With r2SCAN, we obtain for Ba2Zn2P2O in C2/m a K0 of 61 GPa. Calculations on Y2Au4InAl3 in P-4m2 with r2SCAN yield a wavelength of the dip in reflectivity of 410 nm and a dip reflectance of 40 %. Calculations on Ti3VIn2 in P-3m1 with r2SCAN yield an enthalpy of formation of -0.2 eV atom⁻¹. With r2SCAN shifted to the HSE06 gap, we obtain for RaAg2O4 in I41/a a real part of the refractive index at 589 nm with the electric field perpendicular to c of 2.60 and an index of refraction for c-polarized light (589 nm) of 3.12. Calculations on Sc6C2O2N in C2/m with r2SCAN yield a shortest Sc–N bond length of 2.17 Å, a shortest Sc–C bond length of 2.21 Å and a shortest Sc–O bond length of 2.29 Å. Calculations on Cs3YU2Se6 in C2/m with HSE06 yield a computed lowest direct bandgap of 1.10 eV. Calculations on Sc3Au4Ga4 in Immm with r2SCAN yield an electron occupation of the 4p subshell per gallium atom of 2.6 and a Ga 4p-band center vs. EF (occupied states) of -3.32 eV. With r2SCAN, we obtain for the 189Os nuclear gamma resonance (NGR) spectrum of Cs4OsO4 in I4/m a δ(Os) relative to the ¹⁸⁹Ir source of -1.74 mm/s. With r2SCAN+rVV10, we obtain for K6PbBr8 in R-3 a shortest Pb–Br bond length of 3.02 Å and a shortest K–Br bond length of 3.26 Å. With r2SCAN, we obtain for CoGeAs in P21/c a shortest Co–As bond length of 2.33 Å and a shortest Co–Ge bond length of 2.39 Å. Calculations on CaPtInGa in Cmc21 with r2SCAN yield a ρ × λ (worst axis) of 19.7 ×10⁻¹⁶ Ω m². Calculations on PbAc3Ga5O14 in P321 with r2SCAN yield a valence-band separation Ev1 − Ev2 of 0.00 eV. Calculations on CsPdCl3 in Pm-3m with r2SCAN+rVV10 yield a V/N of 25 Å3/atom. Calculations on K4Pa3UN8 in R-3m with r2SCAN yield a V/N of 18 Å3/atom. Calculations on Ag3Cu3P2S8 in P1 with HSE06 yield a computed bandgap of 2.3 eV. Experiment gives Ag1.5Cu1.5PS4 (alloy, Pmn21) a band gap of 2.37 eV (diffuse reflectance). Calculations on Ti4Mo5 in C2/m with r2SCAN (remark: metallic, and in good metals electrons carry most of the heat) yield a bulk/shear modulus ratio of 3.76, a longitudinal sound velocity of 5.67 km/s, a transverse sound velocity of 2.51 km/s, a mean sound velocity vm of 2.84 km/s, a θD of 336 K and a minimum lattice thermal conductivity κ_min of 0.94 W/(m·K).